Relaxed structures from a DFT study of Co on Ta's site in LiTaO3 (R3c)

They can include metastable forms and reference structures, such as a clean host or a free molecule. Learned potentials proposed many of the starting structures, and made any amorphous part.

A periodic cell (1 Co, 16 Li, 48 O and 15 Ta atoms, charge +3, net moment 3 μB), relaxed in DD-RSH-CAM with forces of up to 0.16 eV/Å left:
80
Lattice="5.1374 -8.8982 0 -5.1374 -8.8982 0 -5.1374 -2.9661 -9.201" pbc="T T T"
Li -2.596 -16.3 -9.157
Li -7.717 -16.179 -9.153
Li -5.121 -11.928 -9.157
Ta -2.679 -10.277 -8.59
Ta -5.144 -14.847 -8.504
Ta -7.714 -10.374 -8.47
Ta -5.138 -5.843 -8.471
O -4.541 -4.224 -7.666
O -4.28 -19.384 -7.622
O -4.081 -16.044 -7.47
O -6.752 -15.108 -7.499
O -1.583 -14.989 -7.459
O -4.631 -13.308 -7.481
O -1.794 -11.852 -7.464
O -4.214 -10.637 -7.508
O -1.961 -8.953 -7.452
O -7.091 -8.831 -7.496
O -4.098 -7.143 -7.492
O -6.788 -11.664 -7.421
Li -7.683 -13.402 -7.148
Li -5.093 -17.668 -6.992
Li -2.783 -13.483 -6.917
Li -5.141 -8.893 -6.839
Co 0.009 -11.688 -6.618
Ta -2.485 -16.315 -6.183
Ta -5.172 -11.846 -6.164
Ta -2.599 -7.447 -6.177
O -0.641 -10.435 -5.353
O -3.564 -17.532 -5.183
Li -5.126 -14.846 -5.235
O -3.057 -14.692 -5.223
O -6.22 -13.132 -5.169
O 0.022 -12.935 -5.162
O -3.511 -12.146 -5.202
O -5.763 -10.326 -5.204
O -3.587 -8.734 -5.205
O -0.909 -7.698 -5.246
O -6.032 -7.64 -5.196
O -3.12 -5.937 -5.135
O 1.157 -12.352 -5.017
Li -2.583 -10.447 -4.561
Li -2.504 -19.05 -4.434
Li -5.021 -6.085 -4.409
Ta -5.115 -8.925 -3.864
Ta 0.05 -8.748 -3.828
Ta -2.477 -4.607 -3.751
Ta -2.782 -13.373 -3.748
O -1.94 -11.832 -2.995
O 1.014 -10.186 -2.993
O -1.59 -9.14 -2.953
O -1.632 -18.055 -2.933
O -1.567 -14.585 -2.924
O -4.112 -10.204 -2.896
O -4.56 -7.398 -2.874
O -2.018 -2.958 -2.945
O 0.984 -13.654 -2.837
O -4.308 -13.505 -2.798
O 0.664 -7.334 -2.822
O -1.579 -5.875 -2.769
Li -2.477 -16.345 -2.366
Li 0.009 -11.889 -2.335
Li -2.645 -7.532 -2.254
Li -0.064 -2.861 -2.216
Ta -2.525 -10.389 -1.613
Ta 2.519 -10.386 -1.596
Ta -0.004 -14.835 -1.539
Ta -0.081 -5.919 -1.466
O -3.098 -8.827 -0.666
O -0.966 -1.729 -0.668
O -1.052 -16.168 -0.597
O -0.641 -13.332 -0.572
O 1.537 -11.678 -0.616
O -3.574 -11.63 -0.608
O -0.928 -10.63 -0.622
O 1.931 -8.851 -0.629
O -3.519 -6.161 -0.58
O 1.624 -6.059 -0.561
O -0.962 -7.245 -0.492
O -0.644 -4.394 -0.538
Li -5.036 -8.938 -0.296

A periodic cell (1 Co, 16 Li, 48 O and 15 Ta atoms, charge +3, net moment 7 μB), relaxed in DD-RSH-CAM with forces of up to 0.14 eV/Å left:
80
Lattice="5.1374 -8.8982 0 -5.1374 -8.8982 0 -5.1374 -2.9661 -9.201" pbc="T T T"
Li -2.59 -16.292 -9.166
Li -7.713 -16.183 -9.16
Li -5.111 -11.933 -9.157
Ta -2.673 -10.267 -8.6
Ta -5.144 -14.849 -8.506
Ta -7.681 -10.36 -8.467
Ta -5.137 -5.879 -8.478
O -4.553 -4.294 -7.675
O -4.208 -19.315 -7.527
O -4.086 -16.042 -7.461
O -6.75 -15.114 -7.497
O -1.595 -15.005 -7.474
O -4.616 -13.315 -7.474
O -4.196 -10.646 -7.509
O -7.066 -8.824 -7.493
O -4.094 -7.18 -7.502
O -1.74 -11.83 -7.422
O -6.772 -11.668 -7.43
O -1.936 -8.962 -7.443
Li -7.704 -13.405 -7.164
Li -5.096 -17.636 -6.954
Li -2.771 -13.48 -6.907
Li -5.129 -8.898 -6.845
Co 0.005 -11.638 -6.656
Ta -2.482 -16.313 -6.18
Ta -5.167 -11.844 -6.166
Ta -2.604 -7.453 -6.18
Li -5.127 -14.842 -5.326
O -3.569 -17.517 -5.177
O -3.049 -14.686 -5.223
O -6.221 -13.137 -5.182
O -3.517 -12.143 -5.193
O -0.715 -10.385 -5.247
O -5.764 -10.325 -5.207
O -3.587 -8.74 -5.203
O -0.913 -7.688 -5.244
O -6.032 -7.633 -5.186
O -0.022 -12.933 -5.135
O 1.132 -12.359 -5.087
O -3.133 -5.943 -5.141
Li -2.602 -10.439 -4.526
Li -2.513 -19.042 -4.442
Li -5.022 -6.083 -4.402
Ta -5.119 -8.925 -3.869
Ta 0.029 -8.758 -3.826
Ta -2.483 -4.605 -3.771
Ta -2.779 -13.368 -3.743
O -1.945 -11.824 -2.983
O 1.003 -10.186 -2.991
O -2.029 -2.953 -2.965
O -1.634 -18.058 -2.932
O -1.569 -14.583 -2.916
O -4.108 -10.192 -2.893
O -1.598 -9.108 -2.905
O -4.565 -7.394 -2.875
O 0.987 -13.65 -2.846
O -4.305 -13.503 -2.796
O 0.669 -7.34 -2.817
O -1.587 -5.866 -2.775
Li -2.486 -16.348 -2.398
Li 0.006 -11.89 -2.352
Li -2.659 -7.52 -2.245
Li -0.062 -2.868 -2.224
Ta -2.53 -10.386 -1.597
Ta 2.52 -10.396 -1.604
Ta 0.002 -14.833 -1.538
Ta -0.075 -5.932 -1.491
O -0.969 -1.755 -0.686
O -1.031 -16.173 -0.589
O -0.64 -13.333 -0.57
O 1.532 -11.682 -0.622
O -3.575 -11.646 -0.617
O -0.931 -10.623 -0.608
O 1.955 -8.863 -0.606
O -3.12 -8.833 -0.631
O -3.51 -6.166 -0.588
O 1.632 -6.064 -0.557
O -0.649 -4.42 -0.558
O -0.951 -7.252 -0.495
Li -5.05 -8.975 -0.363

A periodic cell (1 Co, 16 Li, 48 O and 15 Ta atoms, charge +6), relaxed in DD-RSH-CAM with forces of up to 0.23 eV/Å left:
80
Lattice="5.1374 -8.8982 0 -5.1374 -8.8982 0 -5.1374 -2.9661 -9.201" pbc="T T T"
Li -2.773 -16.316 -9.093
Li -2.522 -7.384 -8.976
Ta -7.393 -10.285 -8.758
Ta -5.194 -14.847 -8.486
Ta -2.467 -10.299 -8.545
Ta -5.3 -6.153 -8.504
O -3.876 -4.789 -8.456
O -6.624 -11.54 -7.599
O -4.11 -10.605 -7.452
O -7.144 -8.809 -7.519
O -4.162 -16.027 -7.36
O -6.79 -15.129 -7.428
O -1.655 -14.994 -7.41
Li -7.529 -13.292 -7.359
O -1.35 -11.749 -7.424
O -1.948 -8.895 -7.434
O -4.17 -7.247 -7.41
O -4.772 -13.402 -7.184
Li -2.721 -13.443 -6.869
Li -0.129 -8.637 -6.764
Li -5.115 -8.809 -6.734
O -3.971 -2.928 -6.458
Ta -5.084 -11.654 -6.295
Ta -2.516 -16.35 -6.155
Ta -2.629 -7.398 -6.093
Co -0.517 -11.746 -5.984
Li -4.943 -15.006 -5.734
O -2.09 -3.738 -5.449
O -3.146 -2.806 -5.365
O -3.596 -17.622 -5.191
O -3.105 -14.757 -5.161
O -3.588 -12.109 -5.157
O -0.739 -10.36 -5.201
O -6.076 -7.657 -5.152
O -0.92 -7.68 -5.195
O -0.913 -13.069 -5.122
O -5.743 -10.306 -5.143
O -3.59 -8.726 -5.126
O -3.188 -5.953 -5.005
Li -2.687 -10.358 -4.581
Li -5.138 -5.993 -4.517
Li -2.437 -19.054 -4.424
Ta -2.633 -13.338 -3.851
Ta -5.126 -8.88 -3.812
Ta 0.12 -8.786 -3.843
Ta -2.607 -4.609 -3.623
O -1.577 -14.571 -2.854
O 1.001 -10.165 -2.877
O -1.57 -9.051 -2.9
O -4.566 -7.311 -2.865
O -1.998 -2.985 -2.871
O -1.618 -18.066 -2.842
O 0.88 -13.518 -2.817
O -4.219 -13.425 -2.808
O -1.992 -11.774 -2.846
O -4.105 -10.128 -2.793
O 0.777 -7.352 -2.846
O -1.531 -5.82 -2.773
Li -2.647 -7.463 -2.526
Li -2.425 -16.347 -2.431
Li -5.222 -11.697 -2.373
Li -0.019 -11.832 -2.34
Ta -2.424 -10.247 -1.686
Ta 0.19 -5.883 -1.664
Ta -0.034 -14.817 -1.521
Ta 2.544 -10.408 -1.528
O -3.107 -8.706 -0.658
O -0.786 -7.252 -0.622
O -0.96 -1.851 -0.618
O -0.944 -16.195 -0.549
O -0.667 -13.324 -0.499
O 1.506 -11.663 -0.51
O -0.94 -10.553 -0.519
O 2.028 -8.912 -0.452
O -3.545 -6.114 -0.518
O 1.725 -6.13 -0.543
O -0.619 -4.525 -0.543
O -3.519 -11.535 -0.391
Li -5.035 -9.108 -0.336
Li 0.12 -8.936 -0.085

A periodic cell (1 Co, 16 Li, 48 O and 15 Ta atoms, charge +6, net moment 4 μB), relaxed in DD-RSH-CAM with forces of up to 0.17 eV/Å left:
80
Lattice="5.1374 -8.8982 0 -5.1374 -8.8982 0 -5.1374 -2.9661 -9.201" pbc="T T T"
Li -2.778 -16.328 -9.108
Li -2.525 -7.31 -9.02
Ta -7.385 -10.3 -8.738
Ta -2.554 -10.218 -8.608
Ta -5.183 -14.826 -8.491
Ta -5.328 -6.156 -8.512
O -3.911 -4.787 -8.451
O -6.513 -11.552 -7.652
O -7.144 -8.823 -7.502
O -4.145 -16.028 -7.382
O -6.785 -15.129 -7.442
O -1.656 -14.982 -7.388
Li -7.533 -13.266 -7.386
O -1.535 -11.726 -7.36
O -4.078 -10.604 -7.441
O -1.941 -8.908 -7.415
O -4.184 -7.255 -7.434
O -4.733 -13.43 -7.176
Li -5.263 -17.45 -6.838
Li -2.766 -13.486 -6.783
Li -5.133 -8.827 -6.733
O -3.697 -2.993 -6.506
Ta -5.058 -11.679 -6.272
Ta -2.536 -16.36 -6.148
Ta -2.652 -7.374 -6.117
Co -0.326 -11.949 -5.921
Li -4.978 -14.977 -5.73
O -6.945 -12.687 -5.447
O -2.921 -2.917 -5.356
O -3.625 -17.642 -5.207
O -3.562 -12.138 -5.158
O -5.714 -10.299 -5.152
O -0.934 -7.679 -5.209
O -3.166 -14.809 -5.127
O -3.59 -8.7 -5.127
O -6.09 -7.658 -5.145
O -3.206 -5.9 -5.056
O -0.977 -13.268 -5.036
O -0.804 -10.339 -5.048
Li -2.762 -10.391 -4.559
Li -0.027 -14.898 -4.494
Li -2.431 -19.065 -4.44
Ta -2.574 -13.387 -3.855
Ta -5.131 -8.866 -3.827
Ta 0.1 -8.739 -3.833
Ta -2.612 -4.588 -3.652
O -1.624 -18.075 -2.859
O -1.98 -11.767 -2.852
O 0.97 -10.172 -2.914
O -4.577 -7.312 -2.856
O -2.011 -2.978 -2.869
O -1.62 -14.618 -2.767
O 0.881 -13.534 -2.817
O -4.229 -13.391 -2.808
O -4.096 -10.115 -2.802
O -1.565 -8.997 -2.843
O 0.775 -7.315 -2.834
O -1.555 -5.816 -2.809
Li -2.662 -7.44 -2.48
Li -2.445 -16.369 -2.42
Li -5.217 -11.682 -2.401
Li -0.022 -11.852 -2.315
Ta -2.416 -10.243 -1.692
Ta 0.151 -5.829 -1.714
Ta -0.036 -14.828 -1.494
Ta 2.521 -10.387 -1.536
O -3.104 -8.722 -0.634
O -0.811 -7.205 -0.631
O -0.681 -4.495 -0.566
O -1 -1.804 -0.585
O -0.942 -16.211 -0.506
O -0.657 -13.321 -0.497
O 1.501 -11.652 -0.525
O -0.947 -10.554 -0.513
Li -5.009 -9.095 -0.494
O 1.982 -8.848 -0.537
O -3.546 -6.13 -0.504
O 1.692 -6.033 -0.547
O -3.559 -11.514 -0.406
Li 0.083 -8.903 -0.096

A periodic cell (16 Li, 48 O and 16 Ta atoms), relaxed in HSE06 with forces of up to 0.15 eV/Å left:
80
Lattice="5.1374 -8.8982 0 -5.1374 -8.8982 0 -5.1374 -2.9661 -9.201" pbc="T T T"
Li -5.118 -2.987 -9.192
Ta -5.127 -14.841 -8.52
Ta -7.711 -10.389 -8.501
Ta -2.548 -10.395 -8.506
Ta -5.126 -5.928 -8.505
O -4.192 -19.489 -7.524
O -4.15 -16.114 -7.468
O -1.618 -15.054 -7.539
O -6.733 -15.043 -7.484
O -4.508 -13.341 -7.483
O -6.687 -11.678 -7.533
O -1.549 -11.692 -7.527
O -4.195 -10.611 -7.537
O -1.935 -8.86 -7.538
O -7.067 -8.843 -7.541
O -4.112 -7.239 -7.532
O -4.495 -4.399 -7.54
Li -2.557 -13.366 -6.889
Li -7.695 -13.344 -6.891
Li -5.131 -8.913 -6.938
Li -0.006 -8.912 -6.887
Ta -2.529 -16.334 -6.2
Ta 0.012 -11.872 -6.178
Ta -5.126 -11.844 -6.201
Ta -2.581 -7.44 -6.198
Li -5.13 -14.828 -5.441
O -3.162 -14.772 -5.257
O -3.545 -17.616 -5.214
O -6.144 -13.169 -5.248
O -0.991 -13.167 -5.216
O -3.502 -12.076 -5.22
O -5.764 -10.325 -5.235
O -0.603 -10.335 -5.228
O -3.561 -8.745 -5.223
O -6.045 -7.624 -5.222
O -0.919 -7.648 -5.249
O -3.182 -5.903 -5.222
O -3.492 -3.194 -5.225
Li 0.005 -14.811 -4.581
Li -2.531 -10.4 -4.584
Li -2.572 -1.504 -4.588
Ta -2.591 -13.361 -3.89
Ta -5.127 -8.903 -3.886
Ta 0.02 -8.871 -3.892
Ta -2.538 -4.479 -3.891
O -1.619 -18.019 -2.922
O -1.558 -14.647 -2.923
O 0.94 -13.568 -2.936
O -4.18 -13.528 -2.882
O -1.927 -11.81 -2.945
O -4.117 -10.2 -2.919
O 1.019 -10.208 -2.931
O -1.609 -9.108 -2.926
O -4.502 -7.37 -2.928
O 0.667 -7.393 -2.891
O -1.581 -5.76 -2.879
O -1.932 -2.931 -2.935
Li 0.003 -11.871 -2.4
Li -2.556 -7.421 -2.253
Li 2.584 -7.417 -2.259
Li 0.01 -2.98 -2.266
Ta 0.013 -14.83 -1.603
Ta -2.544 -10.389 -1.604
Ta 2.575 -10.397 -1.605
Ta 0.017 -5.946 -1.62
O -0.994 -16.145 -0.636
O -0.626 -13.306 -0.623
O -3.546 -11.681 -0.619
O 1.589 -11.702 -0.613
O -0.917 -10.587 -0.617
O 1.954 -8.872 -0.628
O -3.175 -8.845 -0.643
O -0.994 -7.229 -0.622
O 1.648 -6.164 -0.626
O -3.497 -6.143 -0.623
O -0.592 -4.403 -0.63
O -0.919 -1.71 -0.637
Li 0.005 -8.873 -0.015
Li -2.496 -4.466 -0.028
Li 2.552 -4.485 -0.015

A periodic cell (16 Li, 48 O and 16 Ta atoms), relaxed in DD-RSH-CAM with forces of up to 0.22 eV/Å left:
80
Lattice="5.1374 -8.8982 0 -5.1374 -8.8982 0 -5.1374 -2.9661 -9.201" pbc="T T T"
Li -2.589 -16.298 -9.186
Li -5.151 -11.852 -9.182
Li -0.004 -11.867 -9.186
Ta -5.152 -14.817 -8.493
Ta -7.715 -10.368 -8.496
Ta -2.587 -10.372 -8.498
Ta -5.148 -5.924 -8.497
O -4.203 -19.496 -7.533
O -4.133 -16.102 -7.525
O -1.633 -15.054 -7.54
O -6.77 -15.042 -7.524
O -4.533 -13.284 -7.537
O -6.697 -11.656 -7.53
O -1.565 -11.653 -7.531
O -4.207 -10.596 -7.536
O -7.103 -8.838 -7.536
O -1.973 -8.835 -7.542
O -4.138 -7.211 -7.522
O -4.539 -4.39 -7.542
Li -2.579 -13.339 -6.885
Li -5.148 -8.9 -6.893
Li -0.017 -8.888 -6.884
Li -2.583 -4.444 -6.901
Ta -2.574 -16.307 -6.191
Ta -5.146 -11.855 -6.19
Ta -0.008 -11.856 -6.199
Ta -2.582 -7.412 -6.197
O -3.585 -17.592 -5.23
O -3.179 -14.769 -5.24
O -6.159 -13.14 -5.226
O -1.024 -13.137 -5.235
O -3.52 -12.078 -5.228
O -5.75 -10.319 -5.239
O -0.611 -10.324 -5.237
O -3.591 -8.695 -5.226
O -6.087 -7.632 -5.226
O -0.954 -7.641 -5.236
O -3.183 -5.875 -5.232
O -3.521 -3.19 -5.234
Li -5.139 -14.838 -4.643
Li -0.003 -14.819 -4.588
Li -2.577 -10.374 -4.58
Li 2.562 -10.376 -4.584
Ta -2.58 -13.336 -3.896
Ta -5.15 -8.887 -3.894
Ta -0.013 -8.89 -3.895
Ta -2.583 -4.444 -3.895
O -1.637 -18.013 -2.933
O -1.562 -14.62 -2.928
O -4.201 -13.564 -2.931
O 0.933 -13.563 -2.933
O -1.966 -11.804 -2.935
O -4.136 -10.176 -2.925
O 0.998 -10.177 -2.923
O -1.635 -9.119 -2.931
O -4.534 -7.357 -2.932
O 0.603 -7.356 -2.943
O -1.567 -5.727 -2.923
O -1.969 -2.906 -2.939
Li -0.007 -11.858 -2.286
Li -2.582 -7.404 -2.296
Li 2.554 -7.413 -2.301
Li -0.018 -2.959 -2.31
Ta -0.01 -14.823 -1.591
Ta -2.578 -10.375 -1.591
Ta 2.56 -10.375 -1.596
Ta -0.01 -5.924 -1.594
O -1.02 -16.106 -0.629
O -0.614 -13.284 -0.636
O -3.58 -11.66 -0.624
O 1.552 -11.659 -0.626
O -0.954 -10.594 -0.624
O -3.184 -8.838 -0.635
O 1.956 -8.839 -0.634
O -1.019 -7.211 -0.63
O 1.622 -6.154 -0.639
O -3.52 -6.147 -0.626
O -0.608 -4.388 -0.643
O -0.951 -1.704 -0.633
Li -2.578 -13.345 -0.03

A periodic cell (1 Co, 16 Li, 48 O and 15 Ta atoms, charge +6, net moment 8 μB), relaxed in HSE06 with forces of up to 0.14 eV/Å left:
80
Lattice="5.1374 -8.8982 0 -5.1374 -8.8982 0 -5.1374 -2.9661 -9.201" pbc="T T T"
Li -2.709 -16.353 -9.14
Li -2.553 -7.33 -8.982
Ta -7.557 -10.337 -8.584
Ta -2.541 -10.255 -8.581
Ta -5.145 -14.85 -8.481
Ta -5.318 -6.126 -8.479
O -3.918 -4.725 -8.355
Li -7.452 -13.319 -7.466
O -1.673 -11.786 -7.472
O -6.628 -11.594 -7.526
O -4.176 -10.483 -7.505
O -7.114 -8.792 -7.494
O -4.132 -16.045 -7.351
O -6.741 -15.096 -7.376
O -1.927 -8.9 -7.432
O -4.154 -7.249 -7.423
O -4.208 -19.664 -7.337
O -1.624 -14.949 -7.328
O -4.653 -13.354 -7.287
Li -5.167 -17.637 -6.934
Li -2.728 -13.43 -6.852
Li -5.142 -8.811 -6.774
Ta -4.987 -11.643 -6.306
Co -0.43 -11.622 -6.275
Ta -2.525 -16.355 -6.115
Ta -2.618 -7.406 -6.096
Li -5.02 -14.981 -5.675
O -6.538 -12.883 -5.279
O -2.6 -3.456 -5.349
O -3.564 -17.663 -5.16
O -3.501 -12.099 -5.181
O -0.905 -7.713 -5.197
O -3.124 -14.748 -5.144
O -0.734 -13.023 -5.124
O -5.741 -10.337 -5.145
O -3.573 -8.747 -5.123
O -6.06 -7.646 -5.126
O -0.736 -10.397 -5.043
O -3.195 -5.928 -5.024
Li -2.671 -10.395 -4.571
Li -0.021 -14.887 -4.478
Li -2.442 -19.171 -4.403
Ta -2.696 -13.365 -3.787
Ta -5.114 -8.893 -3.814
Ta 0.103 -8.783 -3.831
Ta -2.671 -4.641 -3.576
O -1.625 -18.09 -2.852
O -1.964 -11.789 -2.865
O 0.974 -10.209 -2.889
O -2.038 -3 -2.868
O -1.608 -14.608 -2.832
O 0.811 -13.531 -2.779
O -4.273 -13.437 -2.801
O -4.121 -10.181 -2.782
O -1.577 -9.012 -2.846
O -4.566 -7.344 -2.826
O 0.76 -7.343 -2.819
O -1.583 -5.871 -2.741
Li -2.468 -16.372 -2.433
Li -0.13 -2.853 -2.382
Li -0.031 -11.835 -2.277
Li -2.668 -7.452 -2.286
Ta -2.429 -10.248 -1.685
Ta 0.074 -5.939 -1.603
Ta -0.07 -14.84 -1.48
Ta 2.514 -10.38 -1.52
O -3.121 -8.734 -0.656
O 1.922 -8.85 -0.554
O 1.698 -6.052 -0.563
O -0.995 -1.807 -0.579
O -0.96 -16.249 -0.529
O -0.698 -13.338 -0.471
O 1.518 -11.706 -0.527
O -0.947 -10.575 -0.512
Li -5.044 -9.092 -0.487
O -0.901 -7.215 -0.531
O -3.562 -6.124 -0.507
O -0.667 -4.469 -0.547
O -3.533 -11.47 -0.312
Li 0.028 -8.912 -0.081

A periodic cell (1 Co, 16 Li, 48 O and 15 Ta atoms, charge +4, net moment 4 μB), relaxed in HSE06 with forces of up to 0.14 eV/Å left:
80
Lattice="5.1374 -8.8982 0 -5.1374 -8.8982 0 -5.1374 -2.9661 -9.201" pbc="T T T"
Li -2.659 -16.365 -9.16
Li -7.701 -16.238 -9.141
Li -5.107 -11.939 -9.145
Ta -2.657 -10.288 -8.6
Ta -5.199 -6.067 -8.573
Ta -5.144 -14.849 -8.524
Ta -7.66 -10.373 -8.523
O -4.278 -19.265 -7.605
O -4.606 -13.326 -7.455
O -6.783 -11.657 -7.451
O -4.213 -10.638 -7.509
O -1.936 -8.957 -7.463
O -7.088 -8.821 -7.524
O -4.114 -7.252 -7.511
O -4.098 -16.053 -7.434
O -6.715 -15.14 -7.442
O -1.558 -14.974 -7.421
O -1.609 -11.803 -7.418
O -4.372 -4.448 -7.433
Li -5.155 -17.613 -6.966
Li -7.551 -13.457 -6.917
Li -2.722 -13.446 -6.922
Li -5.152 -8.915 -6.869
Co 0.12 -11.649 -6.758
Ta -2.512 -16.33 -6.161
Ta -5.148 -11.831 -6.184
Ta -2.616 -7.483 -6.168
Li -5.155 -14.867 -5.57
O -3.557 -17.571 -5.151
O -3.099 -14.7 -5.228
O -6.261 -13.138 -5.241
O -3.507 -12.118 -5.188
O -5.81 -10.34 -5.199
O -3.578 -8.789 -5.189
O -0.923 -7.78 -5.234
O -6.034 -7.632 -5.186
O -3.187 -5.924 -5.2
O 1.326 -11.972 -5.109
O -0.524 -10.658 -5.094
O -0.008 -11.89 -4.589
Li -2.592 -10.452 -4.493
Li 2.541 -10.332 -4.489
Li -5.012 -6.13 -4.403
Ta -5.149 -8.948 -3.894
Ta -2.82 -13.378 -3.753
Ta 0.052 -8.796 -3.807
Ta -2.518 -4.555 -3.827
O -1.582 -14.583 -2.96
O -1.606 -18.066 -2.852
O 0.925 -13.63 -2.944
O -2.019 -11.839 -2.925
O 1.029 -10.164 -2.873
O -1.596 -9.142 -2.908
O -4.575 -7.409 -2.877
O -1.981 -2.974 -2.901
O -4.352 -13.485 -2.782
O -4.141 -10.189 -2.846
O 0.707 -7.352 -2.813
O -1.613 -5.848 -2.832
Li -0.033 -11.887 -2.45
Li -2.444 -16.342 -2.393
Li -2.677 -7.513 -2.317
Li -0.075 -2.858 -2.31
Ta -0.005 -14.806 -1.577
Ta -2.544 -10.4 -1.567
Ta 2.531 -10.425 -1.56
Ta -0.074 -5.994 -1.572
Li -5.145 -8.893 -0.895
O -1.07 -16.145 -0.656
O -0.664 -13.316 -0.588
O -3.577 -11.666 -0.55
O 1.572 -11.739 -0.576
O -0.925 -10.6 -0.586
O -3.195 -8.847 -0.613
O -0.979 -7.301 -0.558
O -3.512 -6.148 -0.636
O 1.589 -6.084 -0.555
O -0.918 -1.721 -0.583
O 1.959 -8.906 -0.532
O -0.714 -4.473 -0.548

A periodic cell (1 Co, 16 Li, 48 O and 15 Ta atoms, charge +3, net moment 7 μB), relaxed in HSE06 with forces of up to 0.14 eV/Å left:
80
Lattice="5.1374 -8.8982 0 -5.1374 -8.8982 0 -5.1374 -2.9661 -9.201" pbc="T T T"
Li -2.641 -16.365 -9.197
Li -5.146 -11.891 -9.126
Li -2.558 -7.402 -9.142
Ta -5.179 -6.029 -8.596
Ta -5.14 -14.823 -8.512
Ta -2.604 -10.384 -8.494
Ta -7.731 -10.364 -8.424
O -4.402 -4.298 -7.592
O -4.203 -19.29 -7.457
O -1.727 -11.806 -7.497
O -4.241 -10.618 -7.502
O -1.938 -8.918 -7.483
O -7.055 -8.796 -7.501
O -4.098 -7.202 -7.51
O -4.072 -16.025 -7.439
O -6.715 -15.094 -7.439
O -1.527 -14.937 -7.424
O -4.588 -13.309 -7.449
O -6.77 -11.674 -7.428
Li -5.092 -17.619 -6.969
Li -2.691 -13.407 -6.995
Li -7.599 -13.413 -6.938
Li -5.137 -8.907 -6.894
Co -0.179 -11.609 -6.67
Ta -2.479 -16.297 -6.162
Ta -5.165 -11.818 -6.161
Ta -2.607 -7.464 -6.179
Li -5.132 -14.833 -5.553
O -3.537 -17.522 -5.156
O -3.063 -14.67 -5.216
O -6.247 -13.148 -5.22
O -0.014 -12.926 -5.174
O -3.537 -12.107 -5.15
O -5.803 -10.315 -5.187
O -0.719 -10.335 -5.246
O -3.575 -8.772 -5.199
O -0.902 -7.71 -5.249
O -6.005 -7.599 -5.178
O 1.144 -12.333 -5.098
O -3.149 -5.944 -5.15
Li -2.612 -10.448 -4.535
Li -2.522 -19.072 -4.443
Li -5.023 -6.037 -4.404
Ta -5.12 -8.903 -3.876
Ta 0.024 -8.792 -3.839
Ta -2.464 -4.616 -3.763
Ta -2.803 -13.361 -3.735
O -1.937 -11.808 -2.975
O 1.009 -10.226 -2.995
O -1.995 -2.956 -2.96
O -1.622 -18.047 -2.896
O -1.568 -14.571 -2.918
O 0.979 -13.63 -2.852
O -4.114 -10.183 -2.868
O -1.591 -9.092 -2.869
O -4.545 -7.392 -2.856
O -4.321 -13.486 -2.759
O 0.698 -7.359 -2.82
O -1.58 -5.884 -2.781
Li -0.004 -11.901 -2.422
Li -2.48 -16.338 -2.283
Li -5.22 -11.748 -2.334
Li -2.638 -7.474 -2.19
Ta -2.532 -10.374 -1.575
Ta 2.509 -10.401 -1.596
Ta -0.013 -14.811 -1.544
Ta -0.006 -6.039 -1.495
Li -5.161 -8.913 -0.699
O -0.942 -1.748 -0.672
O -1.059 -16.159 -0.635
O -0.656 -13.313 -0.557
O -3.558 -11.666 -0.583
O 1.562 -11.718 -0.603
O -0.916 -10.587 -0.588
O -3.189 -8.858 -0.58
O 1.912 -8.879 -0.625
O -3.52 -6.165 -0.579
O -0.988 -7.285 -0.518
O 1.628 -6.12 -0.541
O -0.685 -4.46 -0.537

A periodic cell (1 Co, 16 Li, 48 O and 15 Ta atoms, charge +1, net moment 7 μB), relaxed in HSE06 with forces of up to 0.19 eV/Å left:
80
Lattice="5.1374 -8.8982 0 -5.1374 -8.8982 0 -5.1374 -2.9661 -9.201" pbc="T T T"
Li -2.57 -16.308 -9.17
Li -5.138 -11.874 -9.171
Li -2.552 -7.418 -9.171
Li 0.002 -11.867 -9.121
Ta -5.139 -14.831 -8.494
Ta -7.747 -10.381 -8.463
Ta -2.554 -10.419 -8.463
Ta -5.113 -5.901 -8.463
O -4.24 -19.46 -7.534
O -4.098 -16.107 -7.52
O -6.764 -15.087 -7.526
O -1.607 -15.006 -7.486
O -4.545 -13.286 -7.528
O -6.748 -11.684 -7.48
O -1.575 -11.734 -7.53
O -4.212 -10.61 -7.514
O -1.916 -8.893 -7.492
O -7.079 -8.837 -7.517
O -4.115 -7.242 -7.51
O -4.459 -4.393 -7.536
Li -5.082 -17.73 -6.978
Li -7.679 -13.432 -6.976
Li -2.65 -13.335 -6.97
Li -5.136 -8.903 -6.881
Co 0.001 -11.867 -6.385
Ta -2.534 -16.317 -6.189
Ta -5.155 -11.843 -6.187
Ta -2.58 -7.449 -6.19
O -3.588 -17.589 -5.22
O -3.136 -14.739 -5.231
O -0.884 -13.177 -5.19
O -6.2 -13.149 -5.222
O -3.522 -12.109 -5.216
O -0.693 -10.44 -5.192
O -5.769 -10.319 -5.219
O -3.579 -8.737 -5.212
O -0.919 -7.699 -5.226
O -6.052 -7.629 -5.211
O -3.155 -5.887 -5.227
O -3.554 -3.076 -5.194
Li -5.132 -14.833 -4.628
Li -2.632 -10.421 -4.55
Li -5.065 -5.968 -4.556
Li -2.563 -19.206 -4.546
Ta -5.138 -8.899 -3.869
Ta -2.646 -13.359 -3.838
Ta 0.032 -8.825 -3.837
Ta -2.522 -4.516 -3.838
O 0.917 -13.554 -2.969
O -1.919 -11.807 -2.971
O 1.009 -10.224 -2.963
O -1.643 -18.024 -2.927
O -1.586 -14.636 -2.899
O -4.244 -13.547 -2.892
O -4.115 -10.204 -2.922
O -1.607 -9.102 -2.906
O -4.51 -7.355 -2.93
O 0.666 -7.343 -2.893
O -1.556 -5.8 -2.887
O -1.941 -2.946 -2.912
Li 0.001 -11.869 -2.275
Li -2.587 -7.449 -2.23
Li 2.604 -7.421 -2.231
Li -0.015 -2.937 -2.235
Ta -0.012 -14.833 -1.588
Ta -2.558 -10.376 -1.591
Ta 2.576 -10.399 -1.59
Ta 0.003 -5.933 -1.487
O -1.016 -16.131 -0.625
O -0.617 -13.295 -0.628
O -3.566 -11.686 -0.626
O 1.56 -11.687 -0.622
O -0.929 -10.603 -0.622
O 1.946 -8.857 -0.631
O -3.174 -8.844 -0.63
O -0.996 -7.25 -0.578
O -3.505 -6.146 -0.624
O 1.644 -6.136 -0.58
O -0.64 -4.404 -0.584
O -0.93 -1.716 -0.626
